Computed values

r²SCAN gives Mn3Fe2O2F8 (space group P-42_1m) an enthalpy of formation of -2.56 eV atom⁻¹.

r²SCAN gives K3NaAt4 (space group Pm-3m) a V/N of 45.7 Å3/atom.

r2SCAN+rVV10 predicts that Cd3U2Cl12 (space group P-3) has a V/N of 23.1 Å3/atom.

PBE predicts that Pd9Al (space group Cmmm) has a density of 10.81 g/cm^3, a formation energy with respect to competing phases of 8 meV atom⁻¹, a cohesive energy per atom of 3.95 eV atom⁻¹ and a DOS at the Fermi level of 1.38 per eV per atom.

r²SCAN predicts that Mn3As (space group Pm-3n) has a V/N of 14.2 Å3/atom.

r²SCAN predicts that CaLaAl2 (space group P2_1/m) has an enthalpy of formation of -0.37 eV atom⁻¹.

HSE06 gives BaCu2SiSe4 (space group I222) a calculated min. direct gap of 1.50 eV. Experiment gives BaCu2SiSe4 (P3221) a band gap of 2.62 eV (powder).

r²SCAN gives La2CrH6 (space group Fm-3m) an enthalpy of formation of -0.50 eV atom⁻¹.

r2SCAN+rVV10 gives K2NaSb (space group Fm-3m) a magnetic moment per atom of 0.00 μB per atom.

PBEsol gives CeCo9Si4 (space group I4/mcm) a calculated band gap Eg of 0.00 eV. Measurements on it find a band gap of 0 eV (a metal, no gap).

r2SCANh predicts that Rb4WO5 (space group I4) has an enthalpy of formation of -2.04 eV atom⁻¹.

optB88-vdW gives ordered Sr0.5Ca0.5Br2 (space group P2/c) a density of 3.57 g/cm^3.